1. ScInN2 (R-3m, rhombohedral), at p = 10 GPa: DSH calculated band gap 3.42 eV
2. palmierite-type Sr3V2O8, (0001) in-plane biaxial strain of -3.6%: DD-RSH-CAM calculated band gap 7.17 eV [experimental value: unstrained Sr3V2O8 (R-3m): band gap = 3.45 eV (powder, 295 K, UV-visible diffuse reflectance)]
3. YInGa2N4 (P3m1): HSE06 calculated band gap 1.82 eV
4. LaAuO2 (R-3m, rhombohedral), at p = 8 GPa: HSE06 calculated band gap 3.68 eV
5. Lu2TaBiO8 (C2, monoclinic): HSE06 calculated band gap 2.93 eV
6. Mg2Zn3Te5 (I-4m2, tetragonal), uniaxial strain ε = +0.75% along [110]: HSE12s calculated band gap 2.51 eV
7. In3P2As (P-3m1, trigonal), +1% [0001] uniaxial strain, lateral dimensions fixed: optB88-vdW calculated band gap 0.00 eV
8. Ir3ZnGa2 (P4/mmm, tetragonal): LDA calculated band gap 0.00 eV
9. AlGa3O6 (Pc, monoclinic): HSE06 calculated band gap 4.87 eV [experimental value: Al0.5Ga1.5O3 (alloy, monoclinic beta, C2/m): band gap = 5.15 eV (film, XPS energy loss onset)]
10. TiBr2 (R3m, rhombohedral): LDA calculated band gap 0.61 eV
11. CSi3 (P-6m2): GFN1-xTB (tight binding) calculated band gap 0.00 eV
12. CuAgZnSiTe4 (I-4, tetragonal): LDA (remark: doubtful: the gap is so narrow that the bands may be crossed or inverted) calculated band gap 0.03 eV
13. La2Ir2Zn (Immm, orthorhombic): BLYP calculated band gap 0.00 eV
14. MgCu2GeTe4 (I-42m, tetragonal), at p = 8 GPa: LDA calculated band gap 0.20 eV
15. TiNbO4 (I-4m2, tetragonal), uniaxial strain ε = -2% along [001]: HSE06 calculated band gap 0.00 eV
16. chalcopyrite ZnGeAs2: DD-RSH-CAM calculated band gap 1.07 eV [experimental value: band gap = 1.15 eV (chalcopyrite, at Γ)]
17. GaAlO2 (R-3m, rhombohedral), uniaxial strain ε = -1.2% along [1-100]: r2SCAN calculated band gap 0.00 eV
18. C15 ZrCo2, uniaxial strain ε = -1.6% along [001]: WC calculated band gap 0.00 eV
19. BaTa2O6 (P-31m, trigonal), (11-20) in-plane biaxial strain of -1.5%: LDA calculated band gap 4.23 eV [experimental value: unstrained BaTa2O6 (orthorhombic): band gap = 4.1 eV]
20. YCo (Cmcm, orthorhombic), lattice parameters set to YGe values: r2SCAN calculated band gap 0.00 eV
21. Ti3WZn2 (P4/mmm), on the lattice of Ti3WAl2: HISS calculated band gap 0.00 eV
22. PbZrO3 (R-3c, rhombohedral), lattice parameters set to BaZrO3 values: GW (G0W0 from HSE06) calculated band gap 3.77 eV
23. TiSe (P6_3/mmc, hexagonal): TM calculated band gap 0.00 eV
24. Mo2Si3C5 (R3m), +1% biaxial strain in the (0001) plane: HSE06 calculated band gap 0.00 eV
25. Rb2SrCd2O4 (C2/m, monoclinic): OFR2 calculated band gap 1.41 eV
26. In3GaAs3Sb (Pm), +0.75% uniaxial strain along [001]: SCAN calculated band gap 0.00 eV
27. SrSeO4 (I41/amd): HISS+SOC calculated band gap 6.97 eV
28. TiTa2Pt (Ama2): HISS calculated band gap 0.00 eV
29. In6P5Sb (P3m1, trigonal): revM11 calculated band gap 4.09 eV [experimental value: In6P5Sb (alloy, F-43m): band gap = 1.03 eV (film, 10 K, fit to optical absorption spectrum)]
30. BaAuO2 (P6_3/mmc, hexagonal), +1.12% [0001]/[11-20] shear strain: HSE06 calculated band gap 0.00 eV
31. Cd3Sb2S4Te2 (R-3m): HSE06 calculated band gap 0.86 eV
32. alpha-V2O5, (100) in-plane biaxial strain of +3%, no out-of-plane cell relaxation: optB88-vdW calculated band gap 1.93 eV [experimental value: unstrained V2O5 (Pmmn): band gap = 2.2 eV]